sodium hydride (NaH) (space group Fm-3m) by r2SCAN meta-GGA → V/N 14 Å^3/atom; vs measured: volume 14.53 Å³/atom (diffraction)
lithium nitride (LiN) (space group I-4m2) by r2SCAN meta-GGA → ΔE_f -0.4 eV/atom
Cl3 I3 O7 S2 (space group P1) by r2SCAN+D4 → V/N 23 Å^3/atom
scandium titanium aluminum germanide (Sc3Ti3Al2Ge2) (space group P2_1/m) by DFT (PBE) → V/N 18 Å^3/atom
hexagonal Bi2Ge2Te5 (space group P-3m1) by r2SCAN+D4 → total magnetic moment per atom 0.0 μB/atom
ordered Ga0.5Al1.5O3 (space group R-3) by r2SCAN meta-GGA → V/N 9 Å^3/atom
H1 Mn2 Na1 O4 (space group P2_1/m) by r2SCAN+U+rVV10 → maximum local moment m_max 3.31 μ_B, magnetisation μ_0M 0.00 T, energetic preference for ferromagnetism over the lowest-lying alternative ordering -41 meV per magnetic atom
beryllium fluoride (BeF2) (space group C2/c) by r2SCAN meta-GGA → total magnetic moment per atom 0.0 μB/atom